DFT results

Q: What does DFT-PBE give for a slab cut parallel to the (11-20) plane of Co-Pt compound CoPt (about 8 Å thick ({110} on the underlying cubic axes), with Ni for the outermost Co)?
A: The workfunction is 4.89 eV.

Task: estimate the DFT (LDA) result for orthorhombic TiSiGe in Fdd2, #43.
Answer: formation energy -0.58 eV/atom

Task: estimate the DFT-PBE result for an O dopant on a N site (O_N) (site 2 of 2) in delta3-molybdenum mononitride (1 in 16).
Answer: unit-cell parameter a 5.740 Å, cell parameter along the c axis 5.688 Å, mean dopant–neighbour distance over the 6 closest atoms 2.246 Å and relative change in mean atomic volume 0.203 %

Q: What does MACE-MPA-0 (machine-learned potential) give for a Ni dopant on an Ir site (Ni_Ir) in C15 SrIr2 (1 in 16)?
A: The substitution energy E_sub is 0.14 eV.

Task: estimate the DFT-PBEsol result for the (010) surface plane of monoclinic AlIn5As6 (aluminum indium arsenide) in Cm, #8 (6.4 Å film).
Answer: avg. NN distance rNN 2.569 Å, vertical distance between the film's topmost and bottommost nuclei 4.860 Å and shortest nearest-neighbor distance 2.493 Å

Q: What does MACE-MPA-0 (machine-learned potential) give for cubic iron in Fm-3m, #225?
A: The average volume per atom is 10.3 Å3/atom.
In experiments on Fe (Im-3m), the volume is 11.76 Å³/atom (298 K, diffraction).

Task: estimate the DFT-HSE06 result for a neutral Rb self-interstitial (Rb_i) in rock-salt rubidium bromide (32-atom cell) (remark: doubtful).
Answer: net μ_spin per cell 0.988 μB

Task: estimate the PET-OMat-S (machine-learned potential) result for RuIr2NiAl4 in R-3m.
Answer: compression modulus 201 GPa

Task: estimate the DFT-r2SCAN result for a neutral S-on-Au antisite (site 1 of 2) in Au2SnS3 in Cc (36-atom cell).
Answer: net μ_spin per cell 1 μB and highest spin moment of any atom 0.130 μB

Task: estimate the DFT-PBEsol result for monoclinic LiSc2NbO6 (lithium scandium niobium oxide) in Pm, #6.
Answer: mass density 3.507 g/cm³, avg. NN distance rNN 1.950 Å, unit-cell parameter a 5.358 Å, lattice parameter b 3.421 Å, cell parameter along the c axis 7.753 Å and β (conventional cell) 107.8 deg

Q: What does DFT (LDA) give for cubic Laves phase ZrNi2?
A: The density of states within about 0.4 eV of the Fermi energy is 1.017 states/eV per atom.

Q: What does DFT-r2SCAN give for the (11-20) surface of TlYS2 in R-3m (7.9 Å film)?
A: The surface formation energy is 0.70 J/m^2.

Task: estimate the DFT-PBEsol result for monoclinic Ge4S2SeTe in Cm, #8.
Answer: Debye temperature from elastic constants 216.1 K

Q: What does DFT-r2SCAN give for a Sn dopant on a Ti site (Sn_Ti) in ilmenite-type zinc metatitanate in R-3, #148 (1 in 8)?
A: The computed maximum bandgap in the neighbourhood of the Fermi energy is 3.509 eV and the computed E_LUMO − E_HOMO is 3.509 eV.
Experimentally, undoped ZnTiO3 (R-3) has a band gap of 3.1 eV.

Q: What does DFT-PBEsol give for orthorhombic Al4In4Sb7As in Fmm2, #42?
A: The hole conductivity effective mass (directional harmonic mean) is 0.079 m₀ and the E_mix (ref. In8Sb7As and Al8Sb7As, both Fmm2) is 7.777 meV per atom.

Q: What does DFT-PBEsol give for rhombohedral ordered CsBr0.5Cl0.5 in R-3m, #166?
A: The average volume per atom is 43.6 Å3/atom.

Task: estimate the DFT-PBE result for clinopyroxene magnesium metagermanate (001) (7.7 Å film).
Answer: surface formation energy 1.25 J/m^2

Q: What does DFT (LDA) give for orthorhombic GeSi5 in Imm2, #44?
A: The average volume per atom is 20.4 Å3/atom.

Task: estimate the RPBE+D3 result for In6AsP2Sb3 in P31m.
Answer: average volume per atom 31.5 Å3/atom

Q: What does DFT-r2SCAN give for tetragonal Co-Cu compound CoCu2 (110) in I4/mmm, #139 (3.5 Å film)?
A: The density of states within about 0.2 eV of the Fermi energy is 0.580 states/eV per atom, the spin polarization ratio near the Fermi energy is -47.44 % and the highest spin moment of any atom is 1.982 μB.

Task: estimate the DFT-PBEsol result for Zn6Te2SSe3 in C2.
Answer: avg. distance from S to its 4 NNs 2.346 Å and avg. distance from Te to its 4 NNs 2.592 Å

Q: What does DFT-PBE give for a (10-10) film of AlN (about 8 Å thick, with Sc for the outermost Al)?
A: The E_vac − E_CBM is 1.97 eV.

Q: What does HSE06@PBE give for Sn substituting for Zr (site 1 of 2) in HfZr3O8 in Amm2 (1 in 6)?
A: The computed maximum bandgap in the neighbourhood of the Fermi energy is 5.644 eV and the computed E_LUMO − E_HOMO is 5.644 eV.

Q: What does DFT-PBE give for monoclinic Ga2NAs in Cm, #8?
A: The unit-cell parameter a is 6.311 Å, the lattice parameter b is 3.630 Å, the cell parameter along the c axis is 6.445 Å, the mass density is 5.438 g/cm³, the avg. NN distance rNN is 2.117 Å and the avg. distance from N to its 4 NNs is 2.117 Å.

Task: estimate the DFT-r2SCAN result for a Ge dopant on a Si site (Ge_Si) (next to 5 Si and 5 Ti) in orthorhombic ordered Hf0.25Ti0.75Si2 in C222, #21 (1 in 24).
Answer: substitution energy E_sub 0.25 eV

Task: estimate the DFT-PBE result for BaYbPBr in R3m (remark: 4f levels left out).
Answer: computed minimum direct energy gap 1.453 eV

Task: estimate the MACE-MPA-0 (machine-learned potential) result for a Se dopant on a S site (Se_S) (next to 3 Nb) in hexagonal NbWS4 (niobium tungsten sulfide) in P-6m2, #187 (1 in 16) (remark: doubtful: it includes the strain energy of another functional's geometry).
Answer: substitution energy E_sub 0.22 eV

Q: What does DFT-PBE give for orthorhombic ordered Hf0.5Ti0.5N in Pmmn, #59?
A: The frequency of the lowest Γ-point optical mode (negative values denote imaginary frequencies) is 140.3 cm^-1.

Task: estimate the DFT-PBE result for a neutral Se self-interstitial (Se_i) in orthorhombic RuSeTe in Pmn21, #31 (24-atom cell, from the pure elements).
Answer: formation energy E_f 3.94 eV

Q: What does PW91 give for tetragonal potassium tetrachloroaurate(III) in I4/mcm, #140 (remark: doubtful: it includes the strain energy of another functional's geometry)?
A: The formation energy is -0.89 eV/atom.
Experimentally, KAuCl4 (P21/c) has a formation enthalpy of -609 kJ/mol (isoperibol solution calorimetry).

Task: estimate the RPBE result for monoclinic ordered Mg0.75Zn0.25O (010) in C2/m, #12 (6.0 Å film).
Answer: ionization potential (IP) 4.59 eV

Task: estimate the DFT-PBE result for a neutral Si vacancy (site 2 of 2) in GeSi5N8 in I-4 (28-atom cell, from the pure elements).
Answer: formation energy E_f 10.12 eV